Task: estimate the Boltzmann equation in r2SCAN+U result for MnMgTeO6 (space group No. 149).
Answer: wave-like tunneling fraction of the lattice thermal conductivity at room temperature from the Boltzmann transport equation with r2SCAN+U 1.52 % and mean relative phonon linewidth at room temperature (BTE, r2SCAN+U) 1.00 %

Q: What does r2SCAN+rVV10 give for the (041) surface of Li2B (space group No. 63)?
A: The surface energy per unit area is 0.65 J/m^2.

Task: estimate the DFT (r2SCAN) result for SnIn3O6 (space group No. 146).
Answer: computed band gap E_g 0.00 eV

Task: estimate the hybrid DFT (HSE06) result for ordered InAs0.2P0.8 (space group No. 36).
Answer: computed minimum direct band gap 1.27 eV

Q: What does DFT (r2SCAN) give for TaTiLa2O3N3 (space group No. 7)?
A: The formation energy from the elements is -2.62 eV per atom.

Q: What does DFT (r2SCAN) give for magnesium oxide (space group No. 194)?
A: The average volume per atom is 9.3 Å^3/atom.
In experiments on MgO (Fm-3m), the volume is 9.31 Å³/atom (296 K, diffraction).

Task: estimate the DD-r2SCANH with spin-orbit coupling result for SrCN2 (space group Pnma).
Answer: DD-r²SCANH direct–fundamental gap difference E_g,dir − E_g 0.73 eV

Task: estimate the r2SCAN+rVV10 result for CuSi2BS6 (space group No. 122).
Answer: average volume per atom 17.9 Å^3/atom

Task: estimate the an NMR calculation (GIPAW in r2SCAN-L) result for Be4P2S (space group No. 119) (element: P).
Answer: max. ³¹P CSA span Ω 25 ppm

Q: What does r2SCAN+rVV10 give for the (100) surface of Cd2MgRbCsTe4 (space group No. 19)?
A: The VBM depth below vacuum is 4.57 eV.

Q: What does r2SCAN+rVV10 give for NaSiB6 (space group Cmcm)?
A: The magnetic moment is 0.00 μB per atom.

Task: estimate the r2SCAN+rVV10 result for Ca3PdO4 (space group Cmce).
Answer: average volume per atom 13.0 Å^3/atom

Task: estimate the hybrid DFT (HSE06) result for SnHfO4 (space group No. 65).
Answer: computed minimum direct band gap 4.12 eV and computed band gap with SOC 4.12 eV

Task: estimate the r2SCAN+rVV10 result for the (110) surface of BiRbCs2Te3 (space group No. 198).
Answer: VBM depth below vacuum 4.43 eV

Q: What does DFT (r2SCAN) give for PrNi2Si2 (space group I4/mmm)?
A: The ρ_calc is 6.59 g/cc, the energy relative to competing phases is -40 meV atom⁻¹ and the density of states at the Fermi level is 0.62 per eV per atom.

Task: estimate the DFT (r2SCAN) result for ReW2B6 (space group No. 63).
Answer: ρ_calc 12.20 g/cc, energy relative to competing phases 4 meV atom⁻¹, cohesive energy of the solid 7.13 eV per atom and density of states at the Fermi level 0.25 per eV per atom

Q: What does r2SCAN+DMFT at 600 K with no U on the anions give for Ni6Mg4Ge2AsO16 (space group No. 160) (double counting: following, bands: r2scan, kelvin: 600, wavelength: 5000)?
A: The E_g from paramagnetic DMFT optics is 0.0 eV, the DMFT reflectance at 5000 nm is 89 %, the DMFT absorption coefficient at 5000 nm is 18.8 per μm, the DMFT optical spectral weight below 0.5 eV relative to band theory is 57 %, the solar absorptance α_s of a planar surface (DMFT) is 86 % and the visible light transmittance of a 10 nm metal film (DMFT) is 95 %.

Task: estimate the r2SCAN+rVV10 result for (B3P4H16)(BF4) (space group P1).
Answer: shear modulus G 6 GPa and Young modulus 14 GPa

Q: What does Boltzmann equation in r2SCAN, with N's mass set to 3 give for WBeN2 (space group No. 186) (temperature: 300, mass of: N, mass: 3.0)?
A: The average lattice thermal conductivity at room temperature (BTE, r2SCAN) with the atomic mass of one element changed is 106.74 W/(m·K), the lattice thermal conductivity along the most conductive direction at room temperature (BTE, r2SCAN, atomic mass of one element changed) is 109.83 W/(m·K), the κ_lat along the lowest-conductivity axis (T = 300 K, BTE, r²SCAN, mass of one atomic species changed) is 105.20 W/(m·K), the lattice thermal conductivity anisotropy κ_max/κ_min at room temperature with one element's mass changed (BTE, r2SCAN) is 1.04, the r2SCAN BTE isotope-pure κ_ph at room temperature, averaged over directions, with one element assigned a different mass is 115.31 W/(m·K) and the average frequency-normalised phonon broadening at room temperature from Boltzmann transport in r2SCAN with a modified mass for one element is 1.04 %.

Q: What does DFT (r2SCAN) give for Mn5Pt7 (space group Pmmm)?
A: The compression modulus is 187 GPa.

Task: estimate the HSE06+D3 result for SnGe2N4 (space group No. 166).
Answer: magnetic moment 0.00 μB per atom

Task: estimate the DFT (r2SCAN) result for AlCuPr (space group No. 189).
Answer: shear modulus G 30 GPa and Young modulus 80 GPa

Q: What does DFT (r2SCAN) give for Ti4AlC3 (space group P63/mmc)?
A: The magnetic moment is 0.00 μB per atom.

Task: estimate the rev-vdW-DF2 result for AgBiC2O6 (space group No. 160).
Answer: ρ_calc 6.06 g/cc and energy relative to competing phases 52 meV atom⁻¹

Task: estimate the r2SCAN+D4 result for silicon monosulfide (space group No. 36).
Answer: ρ_calc 2.24 g/cc and energy relative to competing phases 76 meV atom⁻¹
Experiment gives SiS (phase not stated) a density of 1.853 g/cm³ (288 K).

Q: What does r2SCAN+DMFT at 600 K with U = 2.8 eV, J = 0.76 eV and a fixed double counting give for Ag7Mn (space group No. 225) (u: 2.8, j: 0.76, double counting: fixed, bands: r2scan, kelvin: 600)?
A: The resistivity change with the assumed scattering rate scaled by 0.1 is 35 %, the paramagnetic PF (DMFT, 600 K) is 78.7 μW/(cm K²) and the paramagnetic-state electron thermal conductivity at 600 K from dynamical mean-field theory is 34.7 W/(m·K).

Q: What does G0W0 from r2SCAN give for NaPrSnSe3 (space group P3m1) (start: r²SCAN) (remark: 4f levels left out)?
A: The min. E_g^dir (G0W0, r2SCAN start) is 2.53 eV and the difference between the direct and fundamental band gaps (G0W0 from r2SCAN) is 0.35 eV.

Q: What does r2SCAN+rVV10 give for In4PdNi3 (space group No. 187)?
A: The average volume per atom is 17.6 Å^3/atom.

Task: estimate the DFT (r2SCAN) result for the (001) surface of AlPt7Sr2As3 (space group No. 119).
Answer: surface energy per unit area 1.08 J/m^2

Task: estimate the r2SCAN+rVV10 result for Tl7Bi5 (space group Cm).
Answer: direction-averaged CLTE at room temperature (full QHA with r2SCAN) 27.4 10⁻⁶/K, fraction of the positive contribution to thermal expansion canceled by modes with negative Grüneisen parameters at room temperature (r2SCAN) 4 % and isentropic pressure derivative of temperature (∂T/∂p)_S at room temperature (vdW-corrected r2SCAN) 14.3 K/GPa

Q: What does DFT (r2SCAN) give for cubic boron nitride (temperature: 300, carriers: holes, doping: 19)?
A: The effective polar-optical-phonon (POP) energy is 161 meV and the AMSET input longitudinal modulus is 930 GPa.

Q: What does DFT (r2SCAN) give for Chevrel phase Mo6NaS8?
A: The formation energy from the elements is -0.89 eV per atom.